Simulation summary

formula, symmetry, case, method, remark, phonon resistivity ρph perpendicular to c at T = 300 K [μΩ-cm], phonon-limited electrical resistivity ρc at 300 K [μΩ-cm], λep, electronic mean free path ℓ at 300 K [nm], experimental value
RuY4Zn3, P4/mmm, -, DFT (r2SCAN), -, 39.73, 48.21, 0.558, 3.959, -
tantalum digermanide (TaGe2), I4/mmm, in the MoGe2 lattice, DFT (PBEsol), -, 7.180, 10.15, 0.225, 17.23, "unstrained TaGe2 (CrSi2 type, P6222): resistivity = 35 μΩ cm (298 K)"
B2Co2La, I4/mmm, under 12 GPa, DFT (PBEsol), -, 21.28, 10.64, 0.308, 8.623, "B2Co2La (I4/mmm) at ambient pressure: resistivity = 70 μΩ cm (polycrystal, 300 K, DC four-probe)"
In3Sc3Si2Zn, P-62m, -, DFT (r2SCAN), -, 55.95, 67.71, 0.540, 3.687, -
YHfCu4Al2, P-6m2, -, DFT (r2SCAN), -, 14.31, 80.12, 0.228, 11.42, -
N3NbTa2, P6_3/mmc, -, DFT (r2SCAN), -, 21.13, 30.35, 0.406, 8.017, -
C2Y3, P-3m1, -, DFT (r2SCAN), doubtful, 27.88, 293.6, 0.165, 10.22, -
C2GaNb4P, P-6m2, -, DFT (r2SCAN), -, 19.09, 65.48, 0.434, 6.256, -
PdRh, P-6m2, -, DFT (r2SCAN), "doubtful: a missing or small moment may come from starting with too little spin, or none", 24.65, 21.23, 0.764, 2.506, -
AgC2SnTi4, P-6m2, -, DFT (r2SCAN), -, 29.49, 116.3, 0.515, 5.726, -
Zr3AgAl3Si2, P-62m, -, DFT (PBEsol), doubtful, 263.1, 230.2, 1.202, 1.789, -
Al2C4TiV5, P3m1, -, DFT (r2SCAN), -, 17.87, 109.0, 0.247, 7.704, -
Ta2Nb3HfC6, P3m1, on the lattice of Ta2Nb3VC6, DFT (PBEsol), -, 17.55, 19.75, 0.611, 5.442, -
Ag6InSn, P-6m2, -, DFT (r2SCAN), -, 9.452, 7.917, 0.364, 13.35, -
Ti2MoSi, P42/mmc, -, DFT (r2SCAN), doubtful, 99.89, 92.17, 1.030, 1.249, -
B4CaV, P6/mmm, in the CaNbB4 lattice, DFT (r2SCAN), -, 24.49, 59.99, 0.496, 4.604, -